DFT results

* YIn2GaN4 (P-42m), on the lattice of YScIn2N4: DFT-r2SCAN (remark: without LO-TO splitting) highest phonon wavenumber at q = 0 (without LO–TO splitting) 590 cm-1
* Cd4ZnHgSe6 (P1): GAM mean atomic volume 30.5 Å3/atom
* AlTe (R3m): rev-vdW-DF2 mean atomic volume 31.3 Å3/atom
* strontium lanthanum germanide SrLaGe4 (I-4m2): DFT-PBEsol mean atomic volume 24.0 Å3/atom
* orthorhombic antimony(III) selenide (Pnma), -3% biaxial strain in the (010) plane: HSE06+D3 (remark: without LO-TO splitting) highest phonon wavenumber at q = 0 (without LO–TO splitting) 237 cm-1 [experimental value: unstrained Sb2Se3 (orthorhombic Pbnm, Pnma): highest zone-centre phonon 213.3 cm⁻¹ (single crystal, Raman spectroscopy)]
* AlIn3NP3 (Pmm2): DFT-r2SCAN lowest zone-centre optic mode frequency (negative when imaginary) 60.11 cm-1
* CaPdGa2Sn (I4mm): DFT-PBEsol electronic DOS in a window of about ±0.2 eV centered on the Fermi energy 0.362 states/eV per atom
* cesium silver bromide Cs5AgBr4 (I4/mmm): PBEsol+D3(BJ) mean atomic volume 44.4 Å3/atom
* SnB2TiS6 (R-3), +1% biaxial strain in the (0001) plane, other dimensions held: DFT (LDA) (remark: doubtful: the gap is so narrow that the bands may be crossed or inverted) calculated Eg^dir 0.201 eV
* HfPdAl2 (P4/mmm): DFT-PBEsol Debye temperature from elastic constants 373.0 K
* PbAsO2I (Cmcm): DFT-r2SCAN average electronic part of the relative permittivity 6.023, directionally averaged long-wavelength refractive index 2.454
* Pb2SSe2Sn2Te (Cm): vdW-DF2 compression modulus 25 GPa
* BeS4Te2Zn5 (Cm): DFT-HSE06 calculated Eg^dir 1.990 eV
* barium lanthanum zinc silicide BaLaZn2Si2 (P-3m1), +2% biaxial strain in the (0001) plane: DFT-PBEsol electronic DOS in a window of about ±0.2 eV centered on the Fermi energy 0.643 states/eV per atom, elastic strain energy 8.104 meV atom⁻¹, ⟨σ∥⟩ (tension positive) 2.633 GPa
* AgAsNa2O4 (I-4): r²SCAN+D3(BJ) formation energy per atom -1.48 eV atom⁻¹
* zirconium germanate (Cmmm), +0.8% biaxial strain in the (010) plane: DFT (LDA) elastic strain energy 2.905 meV atom⁻¹, ⟨σ∥⟩ (tension positive) 5.197 GPa